Computed values

Pt₂Ga₃ (0001) surface [P3̄m1], 5.2 Å film by PBE → electron work function 4.47 eV
CoNiCu₂ [Pmm2] by SevenNet-l3i5 (machine-learned potential) → enthalpy of formation 0.04 eV/atom
Na₅MnO₄ [Pmn2₁], N atom occupying an O lattice site (NO) (site 1 of 3), 12.5% N by PBE → a-axis lattice constant 7.828 Å, cell parameter along the b axis 6.093 Å, lattice parameter c 5.930 Å, d_avg (doped site to nearest atom) 1.732 Å, per-atom volume change ΔV/V0 0.935 %
ordered In₀.₅Ga₀.₅As₀.₅P₀.₅ [I2₁2₁2₁] by PBEsol → enthalpy of formation -0.26 eV/atom
ordered Sn₀.₇₅Ge₀.₂₅O₂ [Pmmm], neutral vacancy on the Sn sublattice (VSn) (site 2 of 3), 24-atom cell by PBEsol → net μ_spin per cell 3.926 Bohr magnetons, largest atomic spin magnetic moment 0.492 Bohr magnetons
AgCrSeTe (112̄0) surface [R3m], 8.6 Å film by vdW-DF-cx (remark: doubtful: it includes the strain energy of another functional's geometry) → specific surface energy 0.23 J m⁻²
InOBr [Pmmn], atomically thin sheet, 1 layer by r2SCAN+rVV10 (remark: doubtful) → directionally averaged hole effective mass (harmonic mean) 1.292 m0
Ga₂AlAs₂Sb (112̄0) surface [P3m1], 4.1 Å film by LDA → IP 5.44 eV
β-Si₃N₄ (0001) surface, 4.4 Å film by PBEsol → average nearest-neighbor distance 1.670 Å, separation of the film's two opposite outermost atomic planes 3.615 Å, minimum interatomic distance 1.613 Å
Rh₂CdPb₃ [Fmm2] by PBE (remark: without LO-TO splitting) → top zone-centre optical mode 174 cm-1
V₃GeN (110) surface [Cmcm], 5.7 Å film by r2SCAN → electronic density of states near the Fermi level (within about 0.2 eV) 0.698 states/eV per atom
LiCoAs [P4/nmm], neutral vacancy on the Li sublattice (VLi), 24-atom cell by r2SCAN → average outward displacement of the defect's nearest neighbors 0.002 Å, largest host-atom relaxation distance 0.095 Å
TaWMoN₃ [R3], Bi atom occupying a Mo lattice site (BiMo), 1 in 4 by PBEsol → a-axis lattice constant 5.056 Å, lattice parameter c 8.715 Å, doped-site bond distance d_avg, averaged over the 6 nearest neighbours 2.409 Å, per-atom volume change ΔV/V0 4.854 %
ordered CdS₀.₅Se₀.₅ (100) surface [Pmn2₁], 6.3 Å film by PBEsol → calculated lowest direct bandgap 1.603 eV
ordered GaSe₀.₅S₀.₅, atomically thin sheet by vdW-DF (remark: doubtful) → electron affinity 3.58 eV
ordered Mg₀.₅Zn₀.₅O (100) surface [Pmn2₁], 8.2 Å film by HSE06@PBE → calculated lowest direct bandgap 3.943 eV [experiment: Mg0.5Zn0.5O (alloy, P63mc): band gap = 4.5 eV (film)]